{"formula": "fluorite-type PtAl2", "sg": "Fm-3m", "case": "+1.12% shear strain between [001] and [110]", "xc": "MEAM (force field)", "remark": "without LO-TO splitting", "top zone-centre optical mode [cm^-1]": 404}
{"formula": "hexagonal PtSn", "case": "+1.5% biaxial strain in the (0001) plane", "xc": "HISS", "remark": "without LO-TO splitting", "top zone-centre optical mode [cm^-1]": 202}
{"formula": "Li3Cl2At", "sg": "Imm2", "xc": "PET-MAD-S 1.6 (machine-learned potential)", "remark": "without LO-TO splitting", "top zone-centre optical mode [cm^-1]": 379}
{"formula": "RbBrF", "sg": "I4/mmm", "case": "on the lattice of RbIF", "xc": "HSE", "remark": "without LO-TO splitting", "top zone-centre optical mode [cm^-1]": 284}
{"formula": "YNi2Zn", "sg": "P6_3/mmc", "xc": "SevenNet-0 (machine-learned potential)", "remark": "without LO-TO splitting", "top zone-centre optical mode [cm^-1]": 203}
{"formula": "GaAlP2", "sg": "P3m1", "case": "+1.2% shear strain between [1-100] and [0001]", "xc": "r²SCAN", "remark": "without LO-TO splitting", "top zone-centre optical mode [cm^-1]": 443}
{"formula": "SnSTe", "sg": "I2_12_12_1", "case": "-3% uniaxial strain along [100]", "xc": "DFT-LDA", "remark": "doubtful: it relaxed to a cell whose proportions differ from the given one's by over 8%; without LO-TO splitting", "top zone-centre optical mode [cm^-1]": 318}
{"formula": "CaMn2Sb2", "sg": "P2_1/m", "xc": "PET-OMat-S (machine-learned potential)", "remark": "doubtful: it relaxed to a cell whose proportions differ from the given one's by over 8%; without LO-TO splitting", "top zone-centre optical mode [cm^-1]": 224}
{"formula": "NaHS", "sg": "P21/m", "case": "on the lattice of NaHSe", "xc": "AM05", "remark": "without LO-TO splitting", "top zone-centre optical mode [cm^-1]": 2503}
{"formula": "SeO2", "sg": "P4_2/mbc", "case": "-3% biaxial strain in the (001) plane, other dimensions held", "xc": "MACE-MPA-0+D3(BJ) (machine-learned potential)", "remark": "without LO-TO splitting", "top zone-centre optical mode [cm^-1]": 858}
{"formula": "ReRh2", "sg": "Cmcm", "case": "at 7.5 GPa", "xc": "PET-OMat-S (machine-learned potential)", "remark": "without LO-TO splitting", "top zone-centre optical mode [cm^-1]": 267}
{"formula": "ZrNbTiN3", "sg": "P-3m1", "xc": "SevenNet-l3i5 (machine-learned potential)", "remark": "without LO-TO splitting", "top zone-centre optical mode [cm^-1]": 739}
{"formula": "MgMoO4", "sg": "I4_1/a", "xc": "PET-MAD-S 1.6 (machine-learned potential)", "remark": "without LO-TO splitting", "top zone-centre optical mode [cm^-1]": 855}
{"formula": "In4AlPAs4", "sg": "I-4m2", "xc": "r²SCAN", "remark": "without LO-TO splitting", "top zone-centre optical mode [cm^-1]": 352}
{"formula": "wurtzite BP", "sg": "P63mc", "case": "+0.8% uniaxial strain along [11-20]", "xc": "GGA-PBEsol", "remark": "without LO-TO splitting", "top zone-centre optical mode [cm^-1]": 805, "lab value": "unstrained BP (zinc blende, F-43m): highest zone-centre phonon = 794 cm⁻¹ (300 K, Raman scattering)"}
{"formula": "CuFe2IO6", "sg": "R3", "xc": "r²SCAN", "remark": "without LO-TO splitting", "top zone-centre optical mode [cm^-1]": 639}
{"formula": "SrSnV2O8", "sg": "P-3m1", "case": "-4.5% biaxial strain in the (11-20) plane", "xc": "r²SCAN", "remark": "without LO-TO splitting", "top zone-centre optical mode [cm^-1]": 1001}
{"formula": "WFe2Ni", "sg": "P4/mmm", "case": "at 5 GPa", "xc": "PET-OMat-S (machine-learned potential)", "remark": "without LO-TO splitting", "top zone-centre optical mode [cm^-1]": 284}
{"formula": "K3ClBr2", "sg": "P-3m1", "case": "at 0.5 GPa", "xc": "r²SCAN", "remark": "without LO-TO splitting", "top zone-centre optical mode [cm^-1]": 174}
{"formula": "B3AlAsSb3", "sg": "P3m1", "xc": "r²SCAN", "remark": "without LO-TO splitting", "top zone-centre optical mode [cm^-1]": 623}
{"formula": "BaLaTe2", "sg": "R-3m", "xc": "r²SCAN", "remark": "without LO-TO splitting", "top zone-centre optical mode [cm^-1]": 135}
{"formula": "TiPtNiZn", "sg": "I-4m2", "case": "-1.5% uniaxial strain along [100]", "xc": "GGA-PBEsol", "remark": "without LO-TO splitting", "top zone-centre optical mode [cm^-1]": 283}
{"formula": "WRh", "sg": "Pmma", "case": "+2.4% biaxial strain in the (010) plane, other dimensions held", "xc": "GGA-PBEsol", "remark": "without LO-TO splitting", "top zone-centre optical mode [cm^-1]": 190}
{"formula": "Be2SnGeSb2As2", "sg": "C2", "xc": "r²SCAN", "remark": "without LO-TO splitting", "top zone-centre optical mode [cm^-1]": 513}
{"formula": "Zr4CO", "sg": "P2/m", "xc": "r²SCAN", "remark": "without LO-TO splitting", "top zone-centre optical mode [cm^-1]": 562}
{"formula": "Hf2SnPtSe8", "sg": "P2/m", "xc": "rVV10", "remark": "without LO-TO splitting", "top zone-centre optical mode [cm^-1]": 219}
{"formula": "BaZrN2", "sg": "P4/nmm", "case": "at 12 GPa", "xc": "r²SCAN", "remark": "without LO-TO splitting", "top zone-centre optical mode [cm^-1]": 767}
{"formula": "CaAg4Sb2", "sg": "R-3m", "xc": "HSE", "remark": "without LO-TO splitting", "top zone-centre optical mode [cm^-1]": 168}
{"formula": "NiRh2Al3", "sg": "P-3m1", "xc": "PET-OMat-S (machine-learned potential)", "remark": "without LO-TO splitting", "top zone-centre optical mode [cm^-1]": 322}
{"formula": "LiNbOsSn", "sg": "F-43m", "xc": "GGA-PBEsol", "remark": "without LO-TO splitting", "top zone-centre optical mode [cm^-1]": 411}
{"formula": "GeBi2Te4", "sg": "R-3m", "case": "+1.5% uniaxial strain along [1-100]", "xc": "r2SCAN+rVV10", "remark": "without LO-TO splitting", "top zone-centre optical mode [cm^-1]": 151, "lab value": "unstrained GeBi2Te4 (R-3m): highest zone-centre phonon = 159.8 cm⁻¹ (single crystal, 4 K, Raman scattering)"}
{"formula": "GaAlAs2", "sg": "Pmm2", "xc": "r²SCAN", "remark": "without LO-TO splitting", "top zone-centre optical mode [cm^-1]": 377}